At the DFT-r2SCAN level, HfPdGe (space group P-6m2) shows a mean atomic volume of 16.8 Å^3/atom.

At the PET-OMat-S (machine-learned potential) level, Sc2SiTe (space group R-3m) (+2% biaxial strain in the (10-10) plane) shows a mean atomic volume of 23.7 Å^3/atom.

According to PET-MAD-S 1.6 (machine-learned potential), InPbI2Br (space group Cm, no. 8) has a mean atomic volume of 42.0 Å^3/atom.

At the DFT-r2SCAN level, Mg2CdZn3O6 (space group P3m1, no. 156) (biaxially strained by +1.6% in the (10-10) plane) shows a mean atomic volume of 10.3 Å^3/atom.

According to MACE-MPA-0 (machine-learned potential), Ta2TiNi6Al3 (space group Immm, no. 71) has a mean atomic volume of 13.1 Å^3/atom.

At the HSE06+D3(BJ) level, Pt3TeSSe4 (space group P3m1) (+2% biaxial strain in the (0001) plane) shows a mean atomic volume of 19.4 Å^3/atom.

At the DFT-r2SCAN level, ZnIn3PTeSe3 (space group P1) shows a mean atomic volume of 28.5 Å^3/atom.

At the DFT-PBEsol level, NbRuNiCu (space group Pmmm) shows a mean atomic volume of 13.0 Å^3/atom.

According to DFT-PBEsol, HfTiNi2W2 (space group Imm2, no. 44) has a mean atomic volume of 15.1 Å^3/atom.

According to HISS, IrCoCuAl (space group F-43m, no. 216) has a mean atomic volume of 12.9 Å^3/atom.

According to DFT-r2SCAN, SnZnSeTe (space group Pm, no. 6) has a mean atomic volume of 30.9 Å^3/atom.

At the DFT-PBEsol level, hexagonal WSi2 (space group P6222, no. 180) (uniaxial [1-100] strain of -0.5%) shows a mean atomic volume of 13.3 Å^3/atom. In experiments on unstrained WSi2 (I4/mmm), the volume is 13.48 Å³/atom (diffraction).